Simulation summary

| compound | symmetry | system | functional | remark | result | experimental value |
|---|---|---|---|---|---|---|
| Sc2Zn | #139 | - | GGA-PBEsol | - | theoretical band gap 0.0 eV | - |
| MgLa2SiO6 | #148 | - | GGA-PBEsol | without LO-TO splitting | top optical phonon 756 cm-1 | - |
| Mg2ZrIn | P4/mmm | - | HSE06 | - | volume 22 Å³/atom | - |
| BaHBrCl | #6 | biaxially strained by -0.5% in the (001) plane | GGA-PBEsol | - | static permittivity 9 | - |
| Lu3ScB8 | #191 | - | PET-OMat-S (machine-learned potential) | - | elastic constant C44 174.7 GPa; highest zone-centre vibration of the computed cell 736.6 cm⁻¹; energy of mixing from ScB2 and LuB2 in the P6/mmm structure 7.511 meV/atom; Poisson's ratio (Hill average) 0.120; longitudinal speed of sound in a polycrystal 6.953 km/s; transverse speed of sound in a polycrystal 4.568 km/s | - |
| Rh5Pb3 | #65 | - | HISS | - | volume 17 Å³/atom | - |
| beta-Si3N4 | - | +1.12% [0001]/[1-100] shear strain | r²SCAN | - | mean distance to the nearest neighbour 1.732 Å; shortest distance from N to its first shell of neighbours 1.729 Å; longest distance from N to its first shell of neighbours 1.737 Å | - |
| In5PAs4 | I-4m2 | - | r²SCAN | - | lattice constant a 4.294 Å; lattice constant c 30.29 Å; density 5.380 g/cm³; mean distance to the nearest neighbour 2.622 Å | - |
| WMoNiAl | #216 | lattice fixed to that of TaMoNiAl | PBEsol+SOC | - | density of states within about 0.2 eV of the Fermi level 0.843 states/eV per atom; largest spin moment on one atom 0.001 μB | - |
| BSi2P | I-42d | at 4 GPa | r²SCAN | - | lattice constant a 4.913 Å; lattice constant c 9.757 Å; density 2.762 g/cm³; mean distance to the nearest neighbour 2.062 Å; shortest distance from P to its first shell of neighbours 2.270 Å; longest distance from P to its first shell of neighbours 2.270 Å | - |
| ZrNbVN3 | #164 | - | r²SCAN | - | density 7.383 g/cm³; mean distance to the nearest neighbour 2.161 Å; lattice constant a 2.973 Å; lattice constant c 16.29 Å; mean distance from the V site to its 6 nearest neighbours 2.116 Å | - |
| TiNi | Pnma | - | PET-OMat-S (machine-learned potential) | - | volume 14 Å³/atom | TiNi (P21/m): volume 13.68 Å³/atom (diffraction) |